Simulation summary

BLYP predicts that I2 Mo1 (Cmce) (remark: it relaxed far from the starting structure) has a site-resolved spin magnetic moment of Mo of 0.00 μB.

DFT-r2SCAN predicts that Cl6 W1 (R3̄) has a formation energy of -1.05 eV atom⁻¹. Measurements on it find a formation enthalpy of -602.5 kJ/mol (298 K).

DFT-PBEsol predicts that B1 SrO (remark: without LO-TO splitting) has a highest optical phonon frequency at Γ of 203 cm-1. As measured, SrO (Fm-3m) has a highest zone-centre phonon of 227 cm⁻¹ (infrared dielectric response).

OFR2 gives chalcopyrite AgGaS2 (I-42d) a longitudinal acoustic velocity (v_L) of 4.55 km s⁻¹, a transverse speed of sound of 1.99 km s⁻¹ and a Debye temperature of 239 K. Experiment gives it a Debye temperature of 255 K.